When the vanadium tantalum oxide VTaO4 in I-4m2 (under biaxial strain of -3% in the (110) plane) is calculated with PBEsol, the lattice parameter a is 3.878 Å, the length of lattice vector c is 9.367 Å, the ρ_calc is 6.988 g/cc, the average nearest-neighbour interatomic distance is 1.967 Å, the shortest bond length from V to its first coordination sphere is 1.970 Å and the longest V–X distance (X = first-shell neighbor) is 2.029 Å.
When TiSi2O6 in C222 (under biaxial strain of +2% in the (001) plane) is calculated with PBE, the lattice parameter a is 5.282 Å, the b-axis length is 9.681 Å, the length of lattice vector c is 5.708 Å, the ρ_calc is 2.276 g/cc, the average nearest-neighbour interatomic distance is 1.656 Å and the shortest bond length from Si to its first coordination sphere is 1.631 Å.
When AgCuAl intermetallic in P3m1 is calculated with PBEsol, the lattice parameter a is 2.808 Å, the length of lattice vector c is 6.387 Å, the ρ_calc is 7.554 g/cc, the average nearest-neighbour interatomic distance is 2.598 Å, the shortest bond length from Cu to its first coordination sphere is 2.538 Å and the longest Cu–X distance (X = first-shell neighbor) is 2.808 Å.
We ran PBE on Co2PtPd intermetallic in Cmmm (spin-unpolarized) and found that its lattice parameter a is 5.351 Å, its b-axis length is 7.236 Å, its length of lattice vector c is 2.678 Å, its ρ_calc is 13.43 g/cc and its average nearest-neighbour interatomic distance is 2.618 Å.
We ran r2SCAN on CsBiRe2O8 in P-3m1 (-3% biaxial strain in the (0001) plane) and found that its lattice parameter a is 5.737 Å, its length of lattice vector c is 9.046 Å, its ρ_calc is 5.424 g/cc, its average nearest-neighbour interatomic distance is 1.940 Å, its shortest bond length from O to its first coordination sphere is 1.747 Å and its longest O–X distance (X = first-shell neighbor) is 1.776 Å.
In the lab, Li2NiW2O8 (triclinic, P-1) shows a = 4.904, b = 5.597, c = 5.836 Å (300 K, powder XRD refinement, on the paper's own axes). When the lithium nickel tungsten oxide Li2NiW2O8 in P-1 (under biaxial strain of -1% in the (010) plane) is calculated with PBE, the lattice parameter a is 4.905 Å, the b-axis length is 5.644 Å, the length of lattice vector c is 5.826 Å, the ρ_calc is 6.941 g/cc, the average nearest-neighbour interatomic distance is 1.888 Å and the shortest bond length from W to its first coordination sphere is 1.791 Å.
When unstrained ScAuSi (P-6m2) is measured, a = 4.212 Å (single crystal, single-crystal diffractometry). We ran r2SCAN on the scandium gold silicide ScAuSi in P-6m2 (under biaxial strain of -1.5% in the (0001) plane) and found that its lattice parameter a is 4.160 Å, its length of lattice vector c is 6.962 Å, its ρ_calc is 8.595 g/cc, its average nearest-neighbour interatomic distance is 2.581 Å, its shortest bond length from Si to its first coordination sphere is 2.467 Å and its longest Si–X distance (X = first-shell neighbor) is 3.162 Å.
We ran r2SCAN on the titanium vanadium nitride Ti3V2N5 in R-3m (at a pressure of 5 GPa) and found that its lattice parameter a is 2.950 Å, its length of lattice vector c is 35.94 Å, its ρ_calc is 5.805 g/cc, its average nearest-neighbour interatomic distance is 2.076 Å, its shortest bond length from N to its first coordination sphere is 2.065 Å and its longest N–X distance (X = first-shell neighbor) is 2.108 Å.
Experimentally, SiO2 (stishovite, P42/mnm) at ambient pressure has a = 4.18, c = 2.66 Å (298 K) and a density of 4.28 g/cm³ (298 K, crystallographic). When stishovite (silica) in P42/mnm (at a pressure of 4 GPa) is calculated with PBEsol, the lattice parameter a is 4.173 Å, the length of lattice vector c is 2.672 Å, the ρ_calc is 4.288 g/cc and the average nearest-neighbour interatomic distance is 1.761 Å.
We ran PBE on the vanadium niobium oxide VNbO4 in Pmmm (spin-unpolarized) and found that its lattice parameter a is 2.911 Å, its b-axis length is 6.717 Å, its length of lattice vector c is 6.778 Å, its ρ_calc is 5.208 g/cc and its average nearest-neighbour interatomic distance is 1.982 Å.
When the barium manganese tin oxide Ba2MnSnO6 in P-3m1 is calculated with PBE, the lattice parameter a is 5.896 Å, the length of lattice vector c is 5.273 Å, the ρ_calc is 5.692 g/cc, the average nearest-neighbour interatomic distance is 2.137 Å, the shortest bond length from Sn to its first coordination sphere is 2.105 Å and the longest Sn–X distance (X = first-shell neighbor) is 2.105 Å.
When the lanthanum lutetium aluminum oxide LaLuAl2O6 in R32 (under biaxial strain of +1% in the (0001) plane) is calculated with PBE, the lattice parameter a is 5.391 Å, the length of lattice vector c is 12.89 Å, the ρ_calc is 7.119 g/cc, the average nearest-neighbour interatomic distance is 2.003 Å, the shortest bond length from Al to its first coordination sphere is 1.911 Å and the longest Al–X distance (X = first-shell neighbor) is 1.951 Å.
We ran r2SCAN on ordered Ta0.25Nb0.75As0.5P0.5 in Pmm2 and found that its lattice parameter a is 3.376 Å, its b-axis length is 3.409 Å, its length of lattice vector c is 11.61 Å, its ρ_calc is 8.345 g/cc, its average nearest-neighbour interatomic distance is 2.558 Å and its shortest bond length from Ta to its first coordination sphere is 2.524 Å.
When Ag2FBr in Pmmn is calculated with PBE, the lattice parameter a is 3.903 Å, the b-axis length is 5.485 Å, the length of lattice vector c is 7.465 Å, the ρ_calc is 6.539 g/cc and the average nearest-neighbour interatomic distance is 2.547 Å.
Experiment gives Pt (cubic, Fm-3m) at ambient pressure a = 3.924 Å and a density of 21.4 g/cm³. We ran r2SCAN on Pt in Fm-3m (at 10 GPa) and found that its lattice parameter a is 3.900 Å, its ρ_calc is 21.84 g/cc, its average nearest-neighbour interatomic distance is 2.758 Å, its shortest bond length from Pt to its first coordination sphere is 2.758 Å, its longest Pt–X distance (X = first-shell neighbor) is 2.758 Å and its volumetric strain is -3.290 %.
When ordered Ga0.25Al0.75N in Pm (38% unlike-species pairs, Pm ordering) is calculated with r2SCAN, the lattice parameter a is 5.410 Å, the b-axis length is 3.125 Å, the length of lattice vector c is 10.07 Å, the ρ_calc is 4.030 g/cc, the average nearest-neighbour interatomic distance is 1.893 Å and the ∠(a, c) of the conventional cell is 90.00 °.
We ran PBEsol on the niobium molybdenum arsenide NbMoAs2 in P-6m2 and found that its lattice parameter a is 3.167 Å, its length of lattice vector c is 7.521 Å, its ρ_calc is 8.612 g/cc, its average nearest-neighbour interatomic distance is 2.594 Å, its shortest bond length from As to its first coordination sphere is 2.565 Å and its longest As–X distance (X = first-shell neighbor) is 2.681 Å.
We ran PBEsol on ordered In0.5Al0.5P0.5As0.5 in Pmm2 ([001] axis strained uniaxially by +1%) and found that its lattice parameter a is 4.053 Å, its b-axis length is 4.080 Å, its length of lattice vector c is 5.830 Å, its ρ_calc is 4.266 g/cc, its average nearest-neighbour interatomic distance is 2.454 Å and its shortest bond length from As to its first coordination sphere is 2.463 Å.
We ran PBE on Pd3Ni3GeSi2 in P-6 (under biaxial strain of +0.5% in the (0001) plane) and found that its lattice parameter a is 6.253 Å, its length of lattice vector c is 3.500 Å, its ρ_calc is 8.747 g/cc, its average nearest-neighbour interatomic distance is 2.403 Å, its shortest bond length from Si to its first coordination sphere is 2.348 Å and its longest Si–X distance (X = first-shell neighbor) is 2.524 Å.
When Ba3V2O5F2 in I4/mmm is calculated with PBE+U, the lattice parameter a is 4.041 Å and the length of lattice vector c is 22.62 Å.
We ran PBEsol on ordered InP0.125As0.875 in I-42m (under biaxial strain of +0.75% in the (110) plane) and found that its lattice parameter a is 6.071 Å, its length of lattice vector c is 24.40 Å, its ρ_calc is 5.444 g/cc, its average nearest-neighbour interatomic distance is 2.617 Å, its shortest bond length from As to its first coordination sphere is 2.635 Å and its longest As–X distance (X = first-shell neighbor) is 2.652 Å.
Experiment gives CuAsS (Pnma) a = 11.356, b = 3.754, c = 5.453 Å (diffraction, on the paper's own axes). Experiment gives unstrained CuAsS (lautite, Pna21) a density of 4.818 g/cm³ (calculated from X-ray cell). We ran r2SCAN on lautite (CuAsS) in Pnma (+2% biaxial strain in the (001) plane) and found that its lattice parameter a is 11.57 Å, its b-axis length is 3.845 Å, its length of lattice vector c is 5.286 Å, its ρ_calc is 4.819 g/cc, its average nearest-neighbour interatomic distance is 2.281 Å and its shortest bond length from Cu to its first coordination sphere is 2.291 Å.
When Nb3CN2 in P-3m1 (under biaxial strain of +2.4% in the (0001) plane) is calculated with PBEsol, the lattice parameter a is 3.182 Å, the length of lattice vector c is 7.469 Å, the ρ_calc is 8.082 g/cc, the average nearest-neighbour interatomic distance is 2.208 Å, the shortest bond length from C to its first coordination sphere is 2.211 Å and the longest C–X distance (X = first-shell neighbor) is 2.211 Å.
When the scandium indium aluminum nitride Sc2In3AlN6 in Cm (under biaxial strain of -2.4% in the (001) plane) is calculated with PBE, the lattice parameter a is 16.32 Å, the b-axis length is 3.141 Å, the length of lattice vector c is 5.684 Å, the ρ_calc is 6.541 g/cc, the average nearest-neighbour interatomic distance is 2.176 Å and the shortest bond length from Sc to its first coordination sphere is 2.156 Å.
In experiments on unstrained CdGeP2 (chalcopyrite, I-42d), the density is 4.48 g/cm³. When cadmium germanium phosphide (CdGeP2) in R3m (under biaxial strain of +1.5% in the (0001) plane) is calculated with PBEsol, the lattice parameter a is 4.071 Å, the length of lattice vector c is 19.44 Å, the ρ_calc is 4.410 g/cc, the average nearest-neighbour interatomic distance is 2.375 Å, the shortest bond length from Ge to its first coordination sphere is 2.260 Å and the longest Ge–X distance (X = first-shell neighbor) is 2.508 Å.
When HfGeSiN4 in Cm is calculated with PBE, the lattice parameter a is 10.01 Å, the b-axis length is 6.090 Å, the length of lattice vector c is 6.199 Å, the ρ_calc is 6.982 g/cc, the average nearest-neighbour interatomic distance is 1.849 Å and the ∠(a, c) of the conventional cell is 122.5 °.
When the tantalum iron phosphide TaFeP in Pnma is calculated with PBE, the lattice parameter a is 6.116 Å, the b-axis length is 3.590 Å and the length of lattice vector c is 6.939 Å.
When the strontium magnesium nickel oxide SrMgNi4O8 in I-4m2 (spin-unpolarized) is calculated with PBEsol, the lattice parameter a is 5.459 Å, the length of lattice vector c is 11.56 Å, the ρ_calc is 4.574 g/cc and the average nearest-neighbour interatomic distance is 1.886 Å.
When GaAlNP in P3m1 (+2% biaxial strain in the (0001) plane) is calculated with PBEsol, the lattice parameter a is 3.526 Å, the length of lattice vector c is 5.744 Å, the ρ_calc is 3.804 g/cc, the average nearest-neighbour interatomic distance is 2.071 Å, the shortest bond length from P to its first coordination sphere is 2.252 Å and the longest P–X distance (X = first-shell neighbor) is 2.380 Å.
When B6P (R-3m) at ambient pressure is measured, a = 5.989, c = 11.859 Å (powder X-ray diffraction). When B6P (boron carbide type, R-3m) at ambient pressure is measured, the density is 2.599 g/cm³ (300 K, pycnometric). When boron subphosphide (B6P) in R-3m (at a pressure of 3 GPa) is calculated with PBE, the lattice parameter a is 5.964 Å, the length of lattice vector c is 11.78 Å, the ρ_calc is 2.632 g/cc, the average nearest-neighbour interatomic distance is 1.759 Å, the shortest bond length from B to its first coordination sphere is 1.729 Å and the longest B–X distance (X = first-shell neighbor) is 1.907 Å.
We ran PBE+D3(BJ) on ordered W0.5Mo0.5SeTe in P3m1 (at a pressure of 4.5 GPa) and found that its lattice parameter a is 3.331 Å, its length of lattice vector c is 12.75 Å, its ρ_calc is 9.389 g/cc, its average nearest-neighbour interatomic distance is 2.581 Å, its shortest bond length from Mo to its first coordination sphere is 2.518 Å and its longest Mo–X distance (X = first-shell neighbor) is 2.693 Å.
We ran PBE+U on Cd3Mn3B4O12 in R3 and found that its lattice parameter a is 8.659 Å and its length of lattice vector c is 12.96 Å.